Calculated properties

GaSc2N3 in P-3m1, with the lattice vectors of Sc2AlN3 by HSE03 → calculated smallest valence-to-conduction band gap at the same k-point 2.174 eV
silica in P6_222, under biaxial strain of -3% in the (11-20) plane by PBE → average volume per atom 14 Å3/atom [experimental value: unstrained SiO2 (P6222): volume = 13.23 Å³/atom (diffraction)]
PbHgSe2 in P-6m2 by PET-OMat-S+D3(BJ) (machine-learned potential) → average volume per atom 34 Å3/atom
SnTiCa2O6 in P4mm by PBEsol (remark: doubtful: the cell is unstable against strain in DFT) → single-crystal elastic constant C11 270.4 GPa, single-crystal elastic constant C12 89.53 GPa, single-crystal elastic constant C13 104.9 GPa, single-crystal elastic constant C33 112.0 GPa, single-crystal elastic constant C44 -24.84 GPa
titanium orthosilicate in F-43m by PBEsol → isotropic shear modulus μ (Hill approximation) 25.51 GPa, Hill-averaged Young's modulus 71.31 GPa, single-crystal elastic constant C11 138.6 GPa, single-crystal elastic constant C12 104.6 GPa, single-crystal elastic constant C44 33.54 GPa
w-BN in P63mc, +3% biaxial strain in the (0001) plane by PBE → elastic strain energy 32.31 meV/atom, average in-plane stress (tensile positive) 27.30 GPa
Ni2CoSi6 in Immm by MACE-MPA-0 (machine-learned potential) → average volume per atom 13 Å3/atom
PtGe in F-43m, on the lattice of SnGe by PBEsol → calculated band gap Eg 0.0 eV [experimental value: unstrained PtGe (phase not stated): band gap = 0 eV (a metal, no gap)]
MoHf5C4 in P-3m1, under 6 GPa by PBEsol → density of states within about 0.2 eV of the Fermi energy 0.378 states/eV per atom
CaBe2Ge2-type Pt2SrAs2 by PET-OMat-S (machine-learned potential) → average volume per atom 21 Å3/atom
MoNbO4, two-dimensional (2D) nanosheet, in-plane strain: +3.6%, biaxial by PBEsol → avg. NN distance rNN 2.062 angstrom, z_max − z_min of the atomic positions 2.329 angstrom, min. Nb–1NN distance 2.077 angstrom, longest Nb–neighbour distance in the first coordination sphere 2.106 angstrom
B2NP in Cm, under biaxial strain of -1.5% in the (001) plane by PBE → CBM effective mass 0.48 m_0
Ga2TeSe in P-3m1 by MACE-MPA-0+D3(BJ) (machine-learned potential) → single-crystal elastic constant C44 13.92 GPa, Poisson's ratio νH in the Hill approximation 0.250
MgRu6As2P2 in Amm2 by r²SCAN → density of states within about 0.4 eV of the Fermi energy 0.573 states/eV per atom
LuYLa2O6 in P2_1/c by MACE-MPA-0 (machine-learned potential) → lowest optical phonon frequency at Γ (imaginary shown as negative) 65.73 cm-1
tantalum dioxyfluoride in P4/mmm by GW (G₀W₀@PBE) → calculated smallest valence-to-conduction band gap at the same k-point 3.973 eV [experimental value: TaO2F (Pm-3m): optical gap = 4.1 eV (powder, diffuse reflectance)]
BiNbLi2O6 in R3, R3 configuration, 40% heteroatomic pairs by PET-OMAD-S (machine-learned potential) → average volume per atom 12 Å3/atom
Pb4S2SeTe in P3m1 by LDA → directional harmonic mean hole mass ⟨1/mh*⟩⁻¹ 0.420 m_0
AlInN2 in P3m1, under uniaxial strain of +1.5% in the [0001] direction by PBEsol → average volume per atom 13 Å3/atom
Nb2LiO5 in Cmmm, under uniaxial strain of +0.75% in the [010] direction by PBEsol → density of states within about 0.2 eV of the Fermi energy 0.205 states/eV per atom, elastic strain energy 0.560 meV/atom, σ (uniaxial, tension positive) 1.958 GPa
La2Ti2O7 in Cmc21, -3.6% uniaxial strain along [010] by WC → directional harmonic mean hole mass ⟨1/mh*⟩⁻¹ 1.959 m_0
ZnMgO2 in R-3m, under uniaxial strain of +1.5% in the [11-20] direction by PBE0 → calculated band gap Eg 4.8 eV [experimental value: Mg0.5Zn0.5O (alloy): band gap = 4.5 eV (film)]
SnTi2PbO6 in Fm-3m by PET-OMat-S (machine-learned potential) → bulk modulus K 169 GPa
LuAlLa2O6 in Pm, under biaxial strain of +0.8% in the (001) plane by PBE → a-axis lattice constant 5.910 angstrom, lattice parameter b 3.888 angstrom, c-axis lattice parameter 7.817 angstrom, crystallographic density Dx 5.688 g/cm^3, avg. NN distance rNN 2.033 angstrom, min. La–1NN distance 2.333 angstrom
SnSi2 in I4/mmm, under 3 GPa by GFN1-xTB (tight binding) → average volume per atom 16 Å3/atom
MgSn2O3 in P4/nmm by SevenNet-l3i5 (machine-learned potential) (remark: doubtful: it includes the strain energy of another functional's geometry) → ΔHf -1.6 eV per atom
Zr2Hf5N7 in C2/m, under biaxial strain of -1% in the (010) plane by PBE → density of states within about 0.4 eV of the Fermi energy 0.302 states/eV per atom, elastic strain energy 4.234 meV/atom, average in-plane stress (tensile positive) -5.464 GPa
Al6Ti2Nb in C222 by PBEsol → average volume per atom 17 Å3/atom
Hf2PbSrO6 in P4/mmm by PBE (remark: doubtful) → CBM effective mass 0.82 m_0
hafnium oxide in Pca2_1, strained +1.5% in shear between [100] and [010] by PBEsol → CBM effective mass 1.84 m_0
Mg3Zn4O7 in R3m by MACE-MPA-0 (machine-learned potential) → ΔHf -2.1 eV per atom
NbMoS3Se in P-6m2 by PBE+D3(BJ) → ΔHf -1.0 eV per atom